L11 AgSbTe₂ / PET-OMAD-S (machine-learned potential) / volume 27.0 Å³/atom; vs experiment: AgSbTe2 (P4/mmm): volume = 27.91 Å³/atom (293 K, diffraction)
(100) D0a AlCu₃ surface, d_slab = 4.2 Å / GGA-PBEsol / density of states within about 0.2 eV of the Fermi energy 0.426 states/eV per atom
Al₃In₃P₂Sb₄ [#8] / PET-OMat-S (machine-learned potential) / isotropic shear modulus μ (Hill approximation) 22.89 GPa / E_Hill 59.02 GPa / maximum zone-centre phonon frequency ω_max of the modelled cell 333.3 cm⁻¹
(010) ordered Ga₀.₅Al₀.₅As surface [#8], d_slab = 6.0 Å / GGA-PBEsol / conduction band minimum below the vacuum level 4.54 eV
TiNbO4 [Cmmm], (010) surface, 3.4 Å film / vdW-DF-C09 / E_vac − EF 5.17 eV
In2SbAs [P-4m2] / GGA-PBEsol / maximum zone-centre phonon frequency ω_max of the modelled cell 198.1 cm⁻¹ / formation energy referenced to the F-43m phases of InAs and InSb 20.79 meV per atom
C₆GePbSi₆Sn₂ [#6], two-dimensional (2D) nanosheet, 2-layer-thick film / rVV10 / density of states within about 0.2 eV of the Fermi energy 0.174 states/eV per atom
MoN₂O₂Ti [#12] / GGA-PBEsol (remark: doubtful) / directionally averaged hole effective mass (harmonic mean) 1.760 mₑ